{"compound": "Cs₅AuAs₂", "space_group": "R-3m", "system": "(11-20) surface, 12.3 Å film", "method": "r2SCAN meta-GGA", "electron affinity [eV]": 1.33}
{"compound": "silver(I) permanganate (AgMnO₄)", "space_group": "P2₁/c", "system": "(010) surface, 12.5 Å film", "method": "vdW-DF2", "theoretical smallest direct gap [eV]": 0.801}
{"compound": "LiNbO3-type ZnTiO3", "space_group": "R3c", "system": "Ir substituting for Zn, 1 in 8", "method": "DFT (PBEsol)", "substitution energy [eV]": 3.72}
{"compound": "Mg₂Pd₃Zn₄", "space_group": "C2/m", "system": "(001) surface, 15.0 Å film", "method": "EV93", "density of states within about 0.2 eV of the Fermi level [states/eV per atom]": 0.323}
{"compound": "Cr3Si-type Nb₃Rh", "system": "W atom occupying a Nb lattice site (W_Nb), 16.7% W", "method": "r2SCAN meta-GGA", "lattice constant a [Å]": 5.116, "mean distance from the doped site to its 14 nearest neighbours [Å]": 2.970, "change in volume per atom [%]": -1.841}
{"compound": "WCr₂", "system": "(001) film, about 13 Å thick, with Mo for the outermost Cr", "method": "r2SCAN meta-GGA", "work function [eV]": 4.08}
{"compound": "NbCoTe2", "space_group": "P3m1", "system": "sheet, 2 layers", "method": "HSE06+D3(BJ)", "theoretical band gap [eV]": 0.21}
{"compound": "L12 TaRh₃", "measured": "volume = 14.38 Å³/atom (diffraction)", "method": "DFT (PBEsol)", "volume [Å³ per atom]": 14.2}
{"compound": "YCoAl₅", "space_group": "P4/mmm", "method": "HSE06 hybrid DFT", "bulk modulus [GPa]": 100}
{"compound": "tetragonal SnTiO₃", "method": "HSE06 hybrid DFT", "volume [Å³ per atom]": 13.4}
{"compound": "MnPt₈", "space_group": "I4/mmm", "system": "neutral vacancy on the Pt sublattice (V_Pt) (next to 1 Mn and 11 Pt), 27-atom cell, Pt-rich", "method": "r2SCAN meta-GGA", "remark": "doubtful", "formation energy [eV]": 1.33}
{"compound": "In₄Sn₅", "space_group": "I4/mmm", "system": "neutral vacancy on the Sn sublattice (V_Sn) (next to 6 In and 6 Sn), 27-atom cell", "method": "HSE06 hybrid DFT", "density of states within about 0.4 eV of the Fermi level [states/eV per atom]": 0.434}